{"compound": "Ni3InSnS2", "space_group": "C2/m", "method": "r2SCAN", "formation energy per atom [eV/atom]": -0.4}
{"compound": "hexagonal BiPO4", "space_group": "P3121", "method": "r2SCAN", "formation energy per atom [eV/atom]": -2.1, "expt.": "BiPO4 (monoclinic, P21/c): formation enthalpy = -1173 kJ/mol"}
{"compound": "tetragonal Fe2B", "space_group": "I4/mcm", "method": "revTPSS", "formation energy per atom [eV/atom]": -0.4, "expt.": "formation enthalpy = -66.9 kJ/mol, or -0.231 eV per atom (at 298 K)"}
{"compound": "NiSnO3", "space_group": "R-3", "method": "r2SCAN+U+rVV10", "formation energy per atom [eV/atom]": -1.6}
{"compound": "RhIr2", "space_group": "Immm", "system": "spin polarization neglected", "method": "r2SCAN", "formation energy per atom [eV/atom]": 0.0}
{"compound": "Mg23Cd7AuGaO32", "space_group": "Cm", "method": "r2SCANh", "formation energy per atom [eV/atom]": -2.4}
{"compound": "CaV3Sb4", "space_group": "Fmmm", "method": "r2SCAN", "formation energy per atom [eV/atom]": -0.4}
{"compound": "HfTaSe4", "space_group": "P21/m", "method": "r2SCAN+rVV10", "formation energy per atom [eV/atom]": -1.2}
{"compound": "SrHgCd2GeS6", "space_group": "Cc", "method": "HSE06", "formation energy per atom [eV/atom]": -0.9}
{"compound": "PbScO2", "space_group": "R-3m", "method": "r2SCAN", "formation energy per atom [eV/atom]": -2.6}
{"compound": "Ta4MoC5", "space_group": "P63/mmc", "method": "r2SCAN", "formation energy per atom [eV/atom]": -0.5}
{"compound": "Sc4GeSe2", "space_group": "Cmcm", "method": "r2SCAN", "formation energy per atom [eV/atom]": -1.3}
{"compound": "PdPt3Sn4S4", "space_group": "P-1", "method": "r2SCAN+rVV10", "formation energy per atom [eV/atom]": -0.6}
{"compound": "Li4HgCdSn2S8", "space_group": "P-42m", "method": "r2SCAN+rVV10", "formation energy per atom [eV/atom]": -0.9}
{"compound": "Ba2Cu2Te", "space_group": "R-3m", "method": "PBEsol", "formation energy per atom [eV/atom]": -0.6}
{"compound": "Ca2Y2Se5", "space_group": "R-3m", "method": "r2SCAN+rVV10", "formation energy per atom [eV/atom]": -2.2}
{"compound": "MoNiBi4", "space_group": "P21212", "method": "r2SCAN+rVV10", "formation energy per atom [eV/atom]": 0.3}
{"compound": "InAlS2", "space_group": "C2/c", "method": "HSE06", "formation energy per atom [eV/atom]": -0.9}
{"compound": "Ba2Zn", "space_group": "I4/mmm", "method": "PBEsol", "formation energy per atom [eV/atom]": -0.1}
{"compound": "MnHf2N4", "space_group": "Fd-3m", "method": "r2SCAN", "formation energy per atom [eV/atom]": -1.1}
{"compound": "YbNiP", "space_group": "P63/mmc", "method": "r2SCAN", "formation energy per atom [eV/atom]": -1.2}
{"compound": "Zr8B5AsN4", "space_group": "P63/mmc", "method": "PBEsol", "formation energy per atom [eV/atom]": -1.4}
{"compound": "RbMgAs", "space_group": "P4/nmm", "method": "HSE06+D3", "formation energy per atom [eV/atom]": -0.8}
{"compound": "CsPt2Si2", "space_group": "I4/mmm", "method": "r2SCAN", "formation energy per atom [eV/atom]": -0.5}
{"compound": "SrSi2S5", "space_group": "R-3c", "method": "r2SCAN", "formation energy per atom [eV/atom]": -1.2}
{"compound": "TiAl2", "space_group": "I41/amd", "method": "OFR2", "formation energy per atom [eV/atom]": -0.5}
{"compound": "Tl8Al4Si2Te3Se11", "space_group": "P1", "method": "r2SCAN+rVV10", "formation energy per atom [eV/atom]": -0.6}
{"compound": "SrRh3O6", "space_group": "C2/m", "method": "r2SCAN", "formation energy per atom [eV/atom]": -1.4}
{"compound": "Ti2Rh3Ga", "space_group": "C2/m", "method": "PBEsol", "formation energy per atom [eV/atom]": -0.8}
{"compound": "Bi2TiO5", "space_group": "Cm", "system": "spin polarization neglected", "method": "r2SCAN", "formation energy per atom [eV/atom]": -2.0}
{"compound": "NiPt2Cu", "space_group": "R-3m", "method": "r2SCAN", "formation energy per atom [eV/atom]": -0.1}
{"compound": "Ir2Si", "space_group": "P63/mmc", "system": "spin polarization neglected", "method": "r2SCAN", "formation energy per atom [eV/atom]": -0.3}